tetragonal Pd$_2$OCl$_2$ (I4$_1$/amd, #141) was studied in r²SCAN, where its volume equals 20.0 Å³/atom.
trigonal ScGaN$_2$ (P3m1, #156) was studied in r²SCAN, where its calculated least direct gap equals 2.99 eV.
Within r²SCAN, hexagonal BaFe$_2$Al$_9$ (P6/mmm, #191) is found to have a volume of 18.1 Å³/atom.
tetragonal LaTe$_2$ (P4/nmm, #129) was studied in r²SCAN, where its net moment equals 0.00 μB/atom.
cubic KCaF$_3$ was studied in PBE0, where its volume equals 17.5 Å³/atom.
Within a study of an altermagnet's splitting in HSE06 (with r2SCAN+U's k-mesh correction), monoclinic CoF$_3$ (C2/c, #15) is found to have a mean altermagnetic splitting in HSE06 of 0.056 eV.
Within r2SCAN+rVV10, trigonal BeHfN$_2$ (P3m1, #156) is found to have a calculated band gap of 2.42 eV.
double perovskite K$_2$AgSbCl$_6$ was studied in r2SCAN+rVV10, where its volume equals 29.0 Å³/atom.
Within r2SCAN+D4, tetragonal XeF$_2$ (I4/mmm, #139) is found to have a density of 4.47 g/cm³ and an energy above competing phases of -19 meV/atom. When XeF2 (I4/mmm) is measured, the density is 4.32 g/cm³ (body-centred tetragonal, 298 K).
monoclinic La$_6$Pd$_7$Bi$_6$ (Cm, #8) was studied in r²SCAN, where its volume equals 26.6 Å³/atom.
trigonal Ag$_2$TeCl$_6$ (P-31m, #162) was studied in r2SCAN+rVV10, where its volume equals 24.7 Å³/atom.
Within r²SCAN, orthorhombic RbCu$_2$I$_3$ (Cmcm, #63) is found to have a volume of 34.7 Å³/atom.
tetragonal MgZn$_3$Te$_4$ (P-4m2, #115) was studied in PBEsol, where its rise of pressure for each kelvin at fixed volume and 300 K by PBEsol equals 1.02 MPa/K.
Within PBE, MnGa3O6 (P-1) is found to have an energy of formation of -1.75 eV/atom.
Na2Pt2In (C2/c) was studied in r²SCAN, where its net moment equals 0.00 μB/atom.
monoclinic MnTcF$_6$ (P2/c, #13) (element: Mn) was studied in r2SCAN+U+V (U and V by linear response), where its largest moment of an atom by r2SCAN+U+V equals 4.13 μB.
monoclinic Ru$_3$As$_4$Te$_2$ (P2$_1$/c, #14) was studied in r²SCAN, where its bulk modulus equals 140 GPa.
InOI (Pmmn) was studied in r2SCAN+rVV10, where its net moment equals 0.00 μB/atom.
monoclinic TlMnF$_4$ (C2/c, #15) was studied in r²SCAN (remark: the magnetic order is undecided), where its net moment equals 0.67 μB/atom.
monoclinic Th$_3$SnSe$_7$ (Pm, #6) was studied in r2SCAN+rVV10, where its density equals 7.30 g/cm³ and its cohesive energy equals 5.44 eV/atom.
Within r²SCAN, LiAlO2 (Fd-3m) is found to have a volume of 7.9 Å³/atom. As measured, LiAlO2 (P41212) has a volume of 10.43 Å³/atom (345 K, diffraction).
Within the learned potential PET-MAD, at its own relaxed structure and not DFT's, Cu2Te (P4/nmm) is found to have a volume in a learned potential, at its own relaxed structure of 17.32 Å³ per atom, a formation energy in a learned potential, at its own relaxed structures of 0.042 eV per atom and an energy above rivals in a learned potential, at its own relaxed structures of 114 meV per atom. Experiment gives Cu2Te (phase not stated) a formation enthalpy of -10 kcal/mol, or -0.145 eV/atom (298 K).
Within PBE, orthorhombic Sc$_6$NiSi$_3$ (Pmmm, #47) (NM calculation) is found to have an energy of formation of -0.65 eV/atom.
Within r²SCAN, tetragonal UAsN (P4/nmm, #129) is found to have an energy of formation of -1.31 eV/atom.